Simulation summary

Crystal; Symmetry; Case; Method; Remark; Result; measured
Mg2ZrO4; C2/m; -; MACE-MPA-0 (machine-learned potential); -; incompressibility 131 GPa; -
Lu2S3; Pnma; -; DSH; -; calculated E_gap 1.8 eV; Lu2S3 (R-3c): band gap 3.44 eV (295 K, optical absorption edge)
Cd1 O4 Zn1; P2_1/c; -; r2SCAN meta-GGA; doubtful; average electron effective mass 1.36 m₀; -
Lu2AlSi2; Immm; -; AM05; -; mean density of states in a window of roughly ±0.2 eV centred on EF 0.441 states/eV per atom; -
HgCd3SeTe3; R3m; -; SevenNet-0 (machine-learned potential); without LO-TO splitting; top zone-centre optical mode 163 cm⁻¹; -
C2 Mo1 N2 Nb3; Pmm2; -; DFT (PBEsol); -; incompressibility 300 GPa; -
Hg1 Te5 Zn4; R3m; +1.5% strain applied along the [1-100] axis; HSE06 hybrid DFT; -; "calculated smallest valence-to-conduction band gap at the same k-point 1.221 eV; strain-induced change in total energy 1.227 meV atom⁻¹; longitudinal stress in uniaxial tension (+) or compression (−) 0.874 GPa"; -
γ-indium monoselenide; R3m; -1.6% strain applied along the [11-20] axis; r2SCAN+D3(BJ); -; calculated E_gap 0.9 eV; unstrained InSe (γ, R3m): band gap 1.29 eV
Ca1 Mg1 Y1 Zn1; P4mm; -; DFT (PBEsol); -; "stiffness matrix element C33 44.61 GPa; stiffness matrix element C44 36.49 GPa; isotropically averaged Drude plasma energy 3.357 eV; ħω_p,ab 3.411 eV; free-carrier plasma energy in the c direction 3.248 eV; ⟨ρλ⟩ (orientational average) 17.13 10⁻¹⁶ Ω m²"; -
Al1 Ba1 Ga1 Se4; P4/nbm; under biaxial strain of +0.75% in the (001) plane; rev-vdW-DF2; -; calculated E_gap 1.8 eV; -
Ag1 Au3 Pd6 Sn2; Cm; -; DFT (PBEsol); without LO-TO splitting; top zone-centre optical mode 196 cm⁻¹; -
Mg1 O8 P2 Sn1; C2/m; -; r2SCAN+D3(BJ); doubtful: it includes the strain energy of another functional's geometry; formation energy -2.5 eV/atom; -
Nb5 Zn1; P-62m; -; DFT (PBEsol); -; V/N 17 A^3/atom; -
Ti3Pd2Zn; P4mm; -; PBEsol+SOC; -; "mean density of states in a window of roughly ±0.2 eV centred on EF 0.837 states/eV per atom; maximum spin magnetic moment on a single atom 0.467 μ_B; largest absolute orbital contribution to an atom's magnetic moment 0.007 μ_B"; -
Ag2 Al1 Ga1 O4; I-4; -; HSE06 hybrid DFT; -; calculated smallest valence-to-conduction band gap at the same k-point 2.242 eV; -
Al1 As1 Ga4 P4; Imm2; (010)-plane biaxial strain: +1.6%, cell clamped out of plane; MACE-MPA-0 (machine-learned potential); -; "strain-induced change in total energy 6.399 meV atom⁻¹; ⟨σ∥⟩ (tension positive) 2.893 GPa"; -
Ag6 F8 Sr1; R-3; -3% strain applied along the [1-100] axis; r2SCAN meta-GGA; doubtful; "mean electronic dielectric constant ε∞ 3.421; long-wavelength refractive index n∞ averaged over polarisation directions 1.849"; -
Cu1 Ga1 S1 Te1; I2_12_12_1; -; HISS; -; Debye temperature from elastic constants 288.7 K; -
Al2 Ca1 F2 O8 Si2 Sr1; C2; under biaxial strain of -1.5% in the (010) plane; evGW0@r2SCAN; -; calculated smallest valence-to-conduction band gap at the same k-point 8.544 eV; -
Ag1 Pd2 V1; Fmmm; -; PET-OMat-S (machine-learned potential); -; formation energy -0.1 eV/atom; -
α-tantalum; -; [110], [001] shear strain component = +6.75%; DFT (PBEsol); -; "electron-phonon interaction constant lambda 1.122; electron MFP at 300 K 3.159 nm"; unstrained Ta (Im-3m): electron–phonon coupling constant 0.68 (tunnelling)
Ba1 F1 Na1 S1; P4/nmm; +1.2% strain applied along the [001] axis; DFT (PBEsol); -; "lowest ω_opt(Γ) (< 0 if imaginary) 69.64 cm⁻¹; mean electronic dielectric constant ε∞ 3.808; long-wavelength refractive index n∞ averaged over polarisation directions 1.951; refractive index difference ne − no -0.079"; -
Pd1 Sb3 Ta2; P-4m2; -; HSE06 hybrid DFT; -; formation energy -0.2 eV/atom; -
Co3 Rh2; I4/mmm; -; PBEsol+DMFT; -; calculated E_gap 0.0 eV; -